Calculated properties

Zn3HgS2Te2 (P3m1) was studied in HSE06, where its calculated band gap equals 0.2 eV.
Within BLYP, BaLa2O2 (I4/mmm) (on the lattice of BaY2O2) (remark: without LO-TO splitting) is found to have a highest zone-center phonon frequency of 438 cm-1.
Experiment gives NaNbO3 (Pbcm) a band gap of 3.4 eV (photoconductivity). Within r²SCAN+D3(BJ)-ATM, sodium niobium oxide (R3m) is found to have a calculated band gap of 2.8 eV.
TaMoGe2Si2 (C2/m) was studied in optB88-vdW, where its formation energy equals -0.1 eV/atom.
SnRh2Li (Fm-3m) was studied in r²SCAN, where its formation energy equals -0.6 eV/atom.
PtBa3O4 (I4/mmm) (+1% (001) biaxial strain) was studied in PET-OMat-S+D3(BJ) (machine-learned potential), where its volume equals 19 Å³/atom.
SnAgCuY2 (Pm) was studied in r²SCAN+D3(BJ)-ATM, where its volume equals 22 Å³/atom.
MgYB4 (P6/mmm) (superlattice with a 1 + 1 repeat) was studied in r²SCAN, where its density equals 3.989 g/cm³, its mean distance to the nearest neighbour equals 2.098 Å, its lattice constant a equals 3.192 Å, its lattice constant c equals 7.381 Å, its mean distance from Y to its 12 nearest neighbours equals 2.674 Å and its mean distance from Mg to its 12 nearest neighbours equals 2.544 Å.
Within SevenNet-l3i5 (machine-learned potential), ditantalum silicide (I4/mcm) is found to have a volume of 16 Å³/atom.
WV4Zr (F-43m) was studied in HSE03, where its volume equals 15 Å³/atom.
Within vdW-DF3-opt2, NbTaGa2Ba2O10 (P-1) (biaxially strained by +2.4% in the (001) plane, cell otherwise fixed) is found to have a calculated smallest direct gap of 3.119 eV.
Within r²SCAN, Ba3Lu4O9 (R3) is found to have a mean electronic relative permittivity of 4.011, a long-wavelength refractive index (mean over directions) of 2.003 and a birefringence (extraordinary less ordinary index) of 0.035.
YRhCoP2 (I-4m2) (on the lattice of CaRhCoP2) was studied in SevenNet-0 (machine-learned potential), where its lowest optical phonon at the zone centre (negative if imaginary) equals 81.95 cm⁻¹.
Within HSE06, ZnMg3Se4 (I-42m) is found to have a volume of 26 Å³/atom.
When Li2ZrO3 (C2/c) is measured, the smallest direct gap is 5.5 eV (powder, UV-vis diffuse reflectance). lithium metazirconate (Cmmm) was studied in HSE06, where its calculated smallest direct gap equals 5.841 eV.
CuCaTeF (P4/nmm) (-0.75% (001) biaxial strain) was studied in SevenNet-0 (machine-learned potential) (remark: without LO-TO splitting), where its highest zone-center phonon frequency equals 266 cm-1.